Simulation summary

[PBEsol] cubic perovskite caesium lead bromide, +0.5% uniaxial strain along [110]: orientationally averaged effective hole mass (harmonic average) = 0.131 mₑ, strain energy per atom = 0.038 meV atom⁻¹, uniaxial stress σ (positive in tension) = 0.070 GPa; vs experiment: unstrained CsPbBr3 (Pnma): hole mass 0.26 m_e (angle-resolved photoelectron spectroscopy)